Ag2CuIn2 [I4/mmm] by SevenNet-0 (machine-learned potential) -> lowest optical phonon at the zone centre (negative if imaginary) 34.04 cm⁻¹
MgTaCo2 [Fm-3m], on the lattice of MgTaRu2 by HSEsol -> calculated band gap 0.00 eV
PtPdSe2O6 [P-1], -3% uniaxial strain along [001] by rSCAN -> hole mass (harmonic mean over directions) 1.950 m_e
Cd5FeZr6 [Immm] by r²SCAN -> volume 20.6 Å³ per atom
InKFr2Cl6 [Fm-3m] by PET-MAD-S 1.6 (machine-learned potential) -> lowest optical phonon at the zone centre (negative if imaginary) 15.60 cm⁻¹
FeCo2Si [Pm-3m] by r²SCAN (remark: doubtful: it includes the strain energy of another functional's geometry) -> formation energy -0.32 eV per atom; vs lab value: FeCo2Si (Fm-3m): formation enthalpy = -154 kJ/mol (powder, 298 K, high-temperature direct synthesis calorimetry)
MgCaC2N4 [R-3m] by PET-OMat-S (machine-learned potential) (remark: without LO-TO splitting) -> highest zone-center phonon 2274 cm⁻¹
In4AgCu3Hf4Mg4 [P-43m] by rMS-RPBEl (remark: doubtful) -> density of states within about 0.4 eV of the Fermi level 0.414 states/eV per atom